GFN1-xTB (tight binding) gives Al4AsNP2 in Pm a bulk modulus of 71 GPa.

revPBE predicts that CSiSnTi in P3m1 has a magnetic moment of 0.33 μB per atom.

DFT-PBE gives D019 WCo3 in P63/mmc a volume of 11.6 Å³ per atom. When WCo3 (P63/mmc) is measured, the volume is 11.69 Å³/atom (diffraction).

DFT-PBEsol predicts that the (001) B4Co2Mo surface in Immm (d_slab = 12.4 Å) has a density of states within about 0.2 eV of the Fermi level of 0.389 states/eV per atom.

PBE+D3(BJ) predicts that a 2D sheet of ordered Zr0.5Ti0.5PCl in Pmm2 (layer count 2) (remark: doubtful) has a work function of 5.56 eV.

DFT (LDA) predicts that Zintl phase InNa (remark: doubtful: it includes the strain energy of another functional's geometry) has a formation energy of -0.17 eV per atom.

DFT-PBE gives the (11-20) AgAl2Ni surface in R-3m (d_slab = 8.4 Å) a theoretical band gap of 0.00 eV.

PBE+D3(BJ) predicts that ordered Sb2Se1.5S1.5 in C2/m has a volume of 25.0 Å³ per atom.